DFT results

compound & space group & case & functional & remark & result & expt. \\
\hline
CuCdSnGeSiAs5 & P1 & temperature: 300 & r²SCAN+rVV10 & - & lattice thermal conductivity along c at 300 K by the Boltzmann equation in r2SCAN 7.56 W/(m K) & - \\
Ag$_4$Pd$_5$Sm & #115 & - & DFT-r2SCAN & - & plasma energy in r2SCAN 3.71 eV; resistivity at 300 K of a square wire 8 nm wide in r2SCAN 26.9 μΩ cm; phonon-limited resistivity at 77 K by Ziman's formula in r2SCAN 1.47 μΩ cm; Drude lifetime of the electrons at 300 K in r2SCAN 44.7 fs; rise of the phonon-limited resistivity with temperature at 300 K in r2SCAN 0.350 % per K; ratio of the highest to the lowest resistivity by direction in r2SCAN 1.70 & - \\
Au$_3$KSi$_2$SnTe$_6$ & #149 & temperature: 300 & r²SCAN+rVV10 & - & lattice thermal conductivity in its best direction at 300 K by the Boltzmann equation in r2SCAN 0.65 W/(m K); mean lattice thermal conductivity with one isotope of each element at 300 K by the Boltzmann equation in r2SCAN 0.42 W/(m K); share of the heat-carrying phonons' scattering that is by four-phonon collisions at 300 K by the Boltzmann equation in r2SCAN 24.1 %; free path beyond which half of the heat is carried at 300 K by the Boltzmann equation in r2SCAN 3.2 nm; lattice thermal conductivity along a at 300 K by the Boltzmann equation in r2SCAN 0.29 W/(m K); lattice thermal conductivity along b at 300 K by the Boltzmann equation in r2SCAN 0.29 W/(m K) & - \\
Be$_2$FeSi & #216 & - & DFT-r2SCAN & - & largest atomic moment 1.28 μB; magnetisation 0.00 T; size of the spin polarisation at Fermi level 0.00 %; lead of parallel spins over the best other order -66 meV per magnetic atom & - \\
Au$_2$BaS$_4$Sn & #23 & - & perturbation theory (r²SCAN) & - & electronic permittivity, as AMSET was given it 6.3 & - \\
Al$_2$As$_6$Ga$_3$Zn & #115 & - & DFT-r2SCAN & - & bulk modulus 71 GPa & - \\
SZn & #186 & - & a photodiode's simulation (drift-diffusion, with HSE06's gap and AMSET on r²SCAN's bands) & - & quantum efficiency at 405 nm 0.00 % & - \\
BaTe$_3$Tl$_4$ & #130 & - & r²SCAN+rVV10 & - & density 7.86 g/cm³; cohesive energy 3.17 eV/atom & - \\
Mg3N2 & R-3c & - & DFT-HSE06 & - & calculated least direct gap 2.31 eV & Mg3N2 (Ia-3): band gap = 2.8 eV \\
Bi$_2$Nb$_{11}$ & #139 & - & DFT-PBEsol & - & density 9.46 g/cm³; energy above competing phases 21 meV/atom; states at Fermi level 1.00 per eV per atom & - \\
Si2ON2 & Aea2 & - & DFT-r2SCAN & - & formation energy -1.82 eV per atom & Si2ON2 (sinoite, Cmc21): formation enthalpy = -887.5 kJ/mol (298.15 K) \\
Ca$_2$HPd$_6$ & #225 & - & DFT-r2SCAN & - & density 8.62 g/cm³; energy above competing phases 31 meV/atom; cohesive energy 3.99 eV/atom; states at Fermi level 0.36 per eV per atom & - \\
AsS$_5$Tm$_5$ & #12 & - & DFT-r2SCAN & - & spin polarisation of the current, negative for the minority spin 0.00 %; lowest plasma frequency of any direction 3.52 eV; highest plasma frequency of any direction 4.43 eV; resistivity times mean free path 23.7 10⁻¹⁶ Ω m²; resistivity times mean free path, along the best axis 20.1 10⁻¹⁶ Ω m²; resistivity times mean free path, along the worst axis 29.6 10⁻¹⁶ Ω m² & - \\
Au$_3$Ge$_2$Sc$_3$Sn(01$\bar{1}$2) surface & #156 & - & DFT-r2SCAN & may be polar & surface energy 1.51 J/m² & - \\
LiTe$_2$Tl & #122 & - & DFT-r2SCAN & - & density 5.61 g/cm³; energy above competing phases 44 meV/atom; cohesive energy 2.60 eV/atom & - \\
Co$_2$MgO$_4$ & #227 & temperature: 300 & DFT-PBEsol & - & lattice thermal conductivity along c at 300 K by the Boltzmann equation in PBEsol 50.76 W/(m K) & - \\